DFT results

Q: What does HSE06 hybrid DFT give for Sn2KCsAs2 [P3m1] (remark: doubtful: it includes the strain energy of another functional's geometry)?
A: The formation enthalpy is -0.42 eV per atom.

Q: What does rev-vdW-DF2 give for ZnZrMg [P4/nmm]?
A: The formation enthalpy is -0.14 eV per atom.

Task: estimate the PET-OMat-S (machine-learned potential) result for In3Co3Pt2 [P-62m].
Answer: formation enthalpy -0.01 eV per atom

Task: estimate the TPSS result for SrCa3Ir2Ag2N2 [Fmmm] (remark: doubtful: it includes the strain energy of another functional's geometry).
Answer: formation enthalpy -0.49 eV per atom

Q: What does SCAN+rVV10 give for PtMoSe3Te [Cm]?
A: The formation enthalpy is -0.27 eV per atom.

Task: estimate the GGA-PBEsol result for TaNbAsN [Cm].
Answer: formation enthalpy -0.77 eV per atom

Task: estimate the OFR2 result for AlTi5ZrAs2 [Amm2] (remark: doubtful: it includes the strain energy of another functional's geometry).
Answer: formation enthalpy -0.62 eV per atom

Q: What does GGA-PBEsol give for CoRh3Sb4P4 [P1]?
A: The formation enthalpy is -0.57 eV per atom.

Task: estimate the GGA-PBEsol result for In4BPSb4 [R3m].
Answer: formation enthalpy 0.30 eV per atom

Task: estimate the GGA-PBEsol result for L12 Pd3Ti.
Answer: formation enthalpy -0.67 eV per atom
When Pd3Ti (P63/mmc) is measured, the formation enthalpy is -260 kJ/mol (powder, direct synthesis calorimetry).

Task: estimate the HSE06 hybrid DFT result for LiH3N3C3S3Cl [R3m].
Answer: formation enthalpy -0.26 eV per atom

Q: What does MACE-MPA-0 (machine-learned potential) give for Ga2CuIr2FeTi2 [P-4m2]?
A: The formation enthalpy is -0.52 eV per atom.

Task: estimate the GGA-PBEsol result for SnCd4Ca5 [P4/mmm].
Answer: formation enthalpy -0.43 eV per atom

Task: estimate the MS-B86bl result for In4Ni [Im-3m].
Answer: formation enthalpy -0.03 eV per atom

Q: What does MACE-MPA-0 (machine-learned potential) give for CuCoRhW [F-43m]?
A: The formation enthalpy is 0.08 eV per atom.

Q: What does r2SCAN meta-GGA give for ZnRu4Ta3 [R-3m]?
A: The formation enthalpy is -0.47 eV per atom.

Task: estimate the SG4 result for Mo2TiWS8 [Imm2] (remark: doubtful: it includes the strain energy of another functional's geometry).
Answer: formation enthalpy -0.95 eV per atom

Task: estimate the MACE-MPA-0 (machine-learned potential) result for TiTa2VN4 [P3m1].
Answer: formation enthalpy -1.13 eV per atom

Q: What does r²SCAN-L give for Y2SrS3 [P-3m1] (started as P-3m1 (form 2))?
A: The formation enthalpy is -2.24 eV per atom.

Q: What does r²SCAN+rVV10 give for SnSi6C3 [R3m]?
A: The formation enthalpy is 0.19 eV per atom.

Task: estimate the HSE06 hybrid DFT result for MoCu3Se4 [P-43m].
Answer: formation enthalpy -0.34 eV per atom

Task: estimate the optB86b-vdW result for Co3Mn2Si [P63/mmc] (remark: doubtful: it includes the strain energy of another functional's geometry).
Answer: formation enthalpy -0.11 eV per atom

Task: estimate the PET-OMat-S (machine-learned potential) result for GaCu4Y [Cmmm].
Answer: formation enthalpy -0.31 eV per atom

Q: What does vdW-DF2 give for WNbGe [P4/nmm] (remark: doubtful: it includes the strain energy of another functional's geometry)?
A: The formation enthalpy is 0.16 eV per atom.

Task: estimate the vdW-DF2 result for In4Co6AgAu [P3m1] (remark: doubtful: it includes the strain energy of another functional's geometry).
Answer: formation enthalpy 0.38 eV per atom

Q: What does GGA-PBEsol give for AgPd2RhMg4 [R-3m]?
A: The formation enthalpy is -0.51 eV per atom.

Q: What does HSE06 hybrid DFT give for Al4Si2SeS [Aem2]?
A: The formation enthalpy is -0.37 eV per atom.

Task: estimate the rVV10 result for W2Zr2Se3Te5 [P3m1] (remark: doubtful: it includes the strain energy of another functional's geometry).
Answer: formation enthalpy -0.44 eV per atom

Task: estimate the GGA-PBEsol result for ZrRuCoAl [F-43m].
Answer: formation enthalpy -0.62 eV per atom

Task: estimate the HSE06 hybrid DFT result for Rb2SbSeCl5 [I4mm].
Answer: formation enthalpy -1.23 eV per atom

Q: What does optB86b-vdW give for wurtzite ZnS [P63mc]?
A: The formation enthalpy is -0.91 eV per atom.
Measurements on ZnS (zincblende, F-43m) find a formation enthalpy of -205 kJ/mol (298 K).

Q: What does DFT-LDA give for CuTa2CS2 [P3m1] (remark: doubtful: it includes the strain energy of another functional's geometry)?
A: The formation enthalpy is -0.85 eV per atom.